DFT results

When TiHfPbSrO6 in Pmmm (-1.5% biaxial strain in the (001) plane) is calculated with DFT (PBEsol), the maximum first-shell bond length around titanium is 1.985 angstrom and the lattice strain perpendicular to the (001) planes is 1.118 %.
We ran Stillinger-Weber (force field) on wurtzite zinc(II) sulfide in P63mc (+2.25% uniaxial strain along [0001]) and found that its average volume per atom is 19.9 Å³ per atom. In the lab, unstrained ZnS (P63mc) shows a volume of 19.81 Å³/atom (diffraction).
When K2Ge2Se5 in P21/m (+6.75% shear strain between [001] and [010]) is calculated with PBE0 (remark: doubtful: the k-points may have missed a band edge, or a crossing of bands), the calculated Eg is 3.52 eV.
When Co6VTa in P-6m2 (at 4 GPa) is calculated with r2SCAN meta-GGA, the density of states N(E) averaged over approximately EF ± 0.2 eV is 0.787 states/eV per atom.